Compound  Space group  Case  Theory  Remark  Result  measured
CuCrTe₂  P4̄m2  -  rev-vdW-DF2  -  net magnetic moment μ 0.75 μ_B/atom  -
vacancy-ordered double perovskite Rb₂SnBr₆  -  -  r²SCAN  -  cell parameter a 10.75 Å  a = 10.678 Å (powder X-ray diffraction)
NiSi  Pmmn  -  vdW-DF2  doubtful: it includes the strain energy of another functional's geometry  E_form -0.06 eV per atom  NiSi (Pnma): formation enthalpy = -89.9 kJ/mol (298 K)
CoCuSi₂ (0 1 0) surface  Pmc2₁  5.8 Å thin film  GGA-PBE  -  E_vac − EF 4.04 eV  -
LiGa  Fd-3m  neutral Ga vacancy, 32-atom cell  MS2  -  D(E) averaged from about 0.4 eV below to about 0.4 eV above EF 0.163 states/eV per atom  -
Zn₂SnGeO₆  R3  -  GGA-PBEsol  -  computed band gap 1.11 eV  -
orthorhombic CaF₂ (0 0 1) surface  -  13.9 Å thin film  GGA-PBEsol  -  ionization potential 7.69 eV  CaF2 (Fm-3m): ionisation energy = 11.96 eV (printed as work function, counted from valence band top)
Tl₃AsS₃  R3m  -  GGA-PBEsol  -  E_form -0.29 eV per atom  -
Ge₃Si₃N₈  P6̄  C_N center (next to 3 Ge), substitution level 1/16  GGA-PBEsol  -  computed largest energy gap near the Fermi level 1.731 eV; computed energy separation between the highest filled and lowest empty states 0.166 eV  -
Mn₂AlB₂ MAB phase  -  Co_Mn center, substitution level 1/10  GGA-PBEsol  -  cell parameter a 2.878 Å; b lattice parameter 11.00 Å; c-axis length 2.791 Å; doped-site bond distance d_avg, averaged over the 6 nearest neighbours 2.131 Å; ΔV/V (per-atom volumes) 0.109 %  -
ScTe  P63/mmc  neutral Te vacancy (site 2 of 2), 32-atom cell, Te-rich  MACE-MPA-0 (machine-learned potential)  -  formation energy E_f 2.93 eV  -
face-centered tetragonal In (1 0 0) surface  -  6.7 Å thin film  GGA-PBEsol  -  E_surf 0.52 J/m^2  In (I4/mmm): mean surface energy = 0.63 J/m² (generally measured just below the melting point)
W₃MoSe₄Te₄  Pm  -  PET-OMat-S+D3(BJ) (machine-learned potential)  -  E_form -0.34 eV per atom  -
L12 Sc₃In  -  -  GGA-PBEsol  -  cell parameter a 4.455 Å; ρ_calc 4.690 g/cc; average distance from each atom to its closest neighbor 3.150 Å; shortest nearest-neighbor distance 3.150 Å  a = 4.46 Å; Sc3In (hexagonal, P63/mmc): density = 4.38 g/cm³
B₃N₂As (1 0 0) surface  C2/m  5.4 Å thin film  GGA-PBE  -  average distance from each atom to its closest neighbor 1.598 Å; extent of the slab's atomic coordinates along the surface normal 3.678 Å; shortest nearest-neighbor distance 1.464 Å  -
Sn2CdZnO4  P4/mmm  -  GGA-PBEsol  -  E_form -0.91 eV per atom  -